Computed values

delta-Pd2Al3 (space group P-3m1), at 3 GPa; optB88-vdW; volume 15.9 Å³ per atom
intermetallic Hf2Pb (space group Cmcm, #63), on the lattice of Ti2Pb; MACE-MPA-0 (machine-learned potential); lowest optical phonon at the zone centre (negative if imaginary) 64.28 cm⁻¹
4H-SiC, at 2.5 GPa; PBEsol; volume 10.2 Å³ per atom [experiment: SiC (27-layer polytype, R3m) at ambient pressure: volume 10.34 Å³/atom (diffraction)]
MgSc2HfN4 (space group P2/m), +3% uniaxial strain along [100]; PBEsol; lowest optical phonon at the zone centre (negative if imaginary) 111.5 cm⁻¹
Cs3KAuI2Cl (space group Pm, #6); HSE06; calculated band gap 3.93 eV
CsAlTe2 (cesium aluminum telluride) (space group I4/mcm, #140); PBEsol; energy of formation -0.78 eV per atom
Ag2HgSiO4 (space group Pmn2_1, #31); LC-ωPBE; calculated smallest direct gap 6.758 eV
BaCaAu2Sb2 (barium calcium gold antimonide) (space group P-3m1, #164); r2SCAN; volume 28.2 Å³ per atom
intermetallic Lu3ScZn2In2 (space group I4mm, #107); HSE12s; calculated band gap 0.00 eV
Ti2CSn (space group R-3m, #166); vdW-DF2; density of states within about 0.2 eV of the Fermi level 0.700 states/eV per atom; mean Fermi velocity 3.346 10⁵ m/s
intermetallic Ba2Rh2Zn (space group R-3m, #166); PBEsol+DMFT; largest lasting moment of a d shell in the paramagnet 0.067 μB; largest instantaneous moment of a d shell 1.055 μB; mass enhancement of the quasiparticles 1.092
MgHgGe2As4 (space group I-4, #82), +1.2% uniaxial strain along [001]; PET-OMAD-S (machine-learned potential) (remark: without LO-TO splitting); top optical phonon 287 cm⁻¹
Co3Ir3Ni2Si4 (space group I-42m); HSE06; calculated band gap 0.00 eV
monoclinic AgCNS, at 4 GPa; PBEsol; lowest optical phonon at the zone centre (negative if imaginary) 30.13 cm⁻¹; mean electronic relative permittivity 5.923; long-wavelength refractive index (mean over directions) 2.434
intermetallic CsK2Au3Bi2 (space group R-3m, #166); optPBE-vdW; calculated smallest direct gap 1.020 eV
intermetallic TaIrRhZn (space group I-4m2, #119); PBEsol; elastic constant C13 228.3 GPa; elastic constant C33 359.3 GPa; elastic constant C44 128.8 GPa; Poisson's ratio (Hill average) 0.331; longitudinal speed of sound in a polycrystal 5.022 km/s; transverse speed of sound in a polycrystal 2.525 km/s